First-principles data

compound, symmetry, system, theory, remark, result, measured
La2NiMnS6, Fm-3m, at 5 GPa, PBEsol, -, mean density of states in a window of roughly ±0.2 eV centred on EF 0.318 states/eV per atom; spin polarization near the Fermi level -12.56 %; largest local magnetic moment (spin contribution) 2.788 μ_B, -
Zn2BiNbN4, Pm, -, PBE0@PBE, -, theoretical minimum direct band gap 2.578 eV, -
TiMo5, P4/mmm, -, PBE, "doubtful: the k-mesh, or the interpolation on it, may be too coarse", mean density of states in a window of roughly ±0.2 eV centred on EF 0.552 states/eV per atom, -
Ruddlesden-Popper Sr2ZrO4, "I4/mmm, No. 139", "biaxial ε∥ = +1.6%, (001) plane", r2SCAN, doubtful, me* 0.56 m_e, -
Nb2CGe MAX phase, P63/mmc, -, rSCAN, -, mean density of states in a window of roughly ±0.2 eV centred on EF 0.333 states/eV per atom, -
CsCl-type VMn, -, -, SevenNet-l3i5 (machine-learned potential), -, modulus of rigidity (Hill average) 48.92 GPa; Young's modulus (Voigt–Reuss–Hill average) 137.2 GPa; C11 297.9 GPa; C12 202.6 GPa; C44 49.77 GPa; Poisson's ratio (Voigt–Reuss–Hill average) 0.402, -
yttrium orthoaluminate, "P3m1, No. 156", fixed YScO3 cell, r2SCAN, -, mean nearest-neighbour (NN) spacing 2.006 angstrom; average Al-site bond length (4 nearest neighbors) 1.970 angstrom, -
BaLiAgGeSe4, I-4, "+3% uniaxial strain along [001], other dimensions held", r2SCAN, -, theoretical bandgap 1.3 eV, -
AuBi3, "P4/mmm, No. 123", -, optB88-vdW, doubtful: it includes the strain energy of another functional's geometry, ΔEf 0.1 eV per atom, -
strontium cerate, "P3m1, No. 156", "biaxial ε∥ = -2%, (0001) plane", PBEsol+U, -, mean atomic volume 15 Å^3/atom, -
FeNiO2F2, "Pc, No. 7", -, PBE+U, -, ΔEf -1.7 eV per atom, -
Be3Cu, C2/m, -, LDA, -, lattice parameter a 7.852 angstrom; b lattice parameter 2.658 angstrom; lattice constant c 7.108 angstrom; calculated density 4.483 g/cc; mean nearest-neighbour (NN) spacing 2.189 angstrom; angle between the a and c axes of the conventional cell 115.2 degrees, -
Pb2SiGeN4, "P3m1, No. 156", "biaxial ε∥ = +1%, (0001) plane", r²SCAN+rVV10, -, mean atomic volume 16 Å^3/atom, -
barium chloride, "P-62m, No. 189", -, PBEsol, -, mean atomic volume 28 Å^3/atom, BaCl2 (Fm-3m): volume 32.95 Å³/atom (diffraction)
copper scandium oxide, "P4/mmm, No. 123", -, PBEsol, -, ΔEf -1.9 eV per atom, -
SnGe5N8, R-3m, -1.6% biaxial strain in the (11-20) plane, r2SCAN, -, mean atomic volume 10 Å^3/atom, -
InAl2Sb3, "Imm2, No. 44", -, PBE, -, bulk modulus B 45 GPa, -
Sr2TiSnO6, I4/m, -, LDA+U, -, me* 0.54 m_e, -
MoRe2O9, "P4/mmm, No. 123", "biaxial ε∥ = -1%, (100) plane", PBEsol, -, lattice constant c 11.22 angstrom; calculated density 6.424 g/cc; mean nearest-neighbour (NN) spacing 1.865 angstrom; shortest bond length from Mo to its first coordination sphere 1.867 angstrom; longest Mo–neighbour distance in the first coordination sphere 1.894 angstrom; strain perpendicular to the (100) plane 0.176 %, -
CdZnO2, "Pmc21, No. 26", [001] axis strained uniaxially by +2%, LDA, -, strain energy 1.580 meV per atom; uniaxial tensile stress (negative in compression) 1.978 GPa, -
GeSi3O8, "P321, No. 150", "biaxial ε∥ = -1%, (0001) plane", PBEsol, -, theoretical minimum direct band gap 4.586 eV, -
cadmoselite (cadmium selenide), -, -, r2SCAN, -, mean atomic volume 29 Å^3/atom, volume 28.05 Å³/atom (diffraction)
CuAu-ordered AlGaN2, -, -, PBE, -, lattice parameter a 3.170 angstrom; lattice constant c 4.466 angstrom; calculated density 4.615 g/cc; mean nearest-neighbour (NN) spacing 1.924 angstrom, -
LaYPt4Si4, P4mm, -, LDA, -, N(EF) 0.521 states/eV per atom, -